DFT results

ZrSiO4 in P-4m2 by DFT-PBEsol => E_f -2.67 eV/atom; vs measured: ZrSiO4 (phase not stated): formation enthalpy -2022.1 kJ/mol (298 K)
Cu3Ag3N2 in P-4m2 by PET-OMat-S (machine-learned potential) => elastic constant C44 8.36 GPa, Poisson's ratio (Voigt–Reuss–Hill average) 0.379, vL (polycrystal) 4.245 km s⁻¹, transverse wave speed cT in a polycrystalline solid 1.876 km s⁻¹, θD from the mean sound velocity 245.2 K
rock salt HoAs by DFT-PBEsol (remark: not the ground state) => calculated density 8.488 g/cc, average distance from each atom to its closest neighbor 2.863 angstrom, lattice parameter a 5.725 angstrom, As-site bond length averaged over the 6 nearest neighbours 2.863 angstrom; vs measured: a = 5.769 Å (diffraction)
Al4AsP3 in P-43m by PET-MAD-S 1.6 (machine-learned potential) => Voigt–Reuss–Hill shear modulus 45.08 GPa, VRH-averaged elastic modulus E 113.0 GPa, elastic constant C11 116.4 GPa, elastic constant C12 56.05 GPa, elastic constant C44 59.03 GPa, Poisson's ratio (Voigt–Reuss–Hill average) 0.253
Bi2O2S in I4/mmm by DFT-PBE => electron effective mass m* 0.19 m_e
Ni6ScAsP3 in P-6m2, uniaxial strain ε = +1.2% along [0001] by DFT-PBE => lattice parameter a 6.681 angstrom, lattice constant c 3.594 angstrom, calculated density 6.753 g/cc, average distance from each atom to its closest neighbor 2.323 angstrom, shortest bond length from Ni to its first coordination sphere 2.195 angstrom, maximum distance from Ni to its first-shell neighbors 2.777 angstrom
Sr2HfSnO6 in P4/mmm by DFT-PBEsol (remark: doubtful) => hole conductivity effective mass (directional harmonic mean) 1.125 m_e
alpha-cristobalite GeO2 by DFT (r2SCAN) => elastic constant C44 46.69 GPa, Poisson's ratio (Voigt–Reuss–Hill average) 0.057, vL (polycrystal) 3.735 km s⁻¹, transverse wave speed cT in a polycrystalline solid 2.559 km s⁻¹, θD from the mean sound velocity 338.6 K; vs measured: GeO2 (amorphous, vitreous): Poisson's ratio 0.19 (77 K); GeO2 (rutile, P42/mnm): longitudinal speed of sound 8.56 km/s (293 K, Hill average of single-crystal elastic constants, ultrasonic pulse), transverse speed of sound 4.9 km/s (298 K); GeO2 (tetragonal, P42/mnm): Debye temperature 870 K
GeSe, 2D sheet by HSE06@PBE => calculated smallest direct gap 1.552 eV
Sn3Ti2O10 in Cmmm, [001], [010] shear strain component = +3% by HSE06+D3(BJ) => calculated energy band gap 3.31 eV
ZnNiMg in Imma, under 3 GPa by DFT-PBEsol => calculated energy band gap 0.00 eV
AlTi3HfN3 in P-6m2 by PET-OMAD-S (machine-learned potential) => E_f -1.62 eV/atom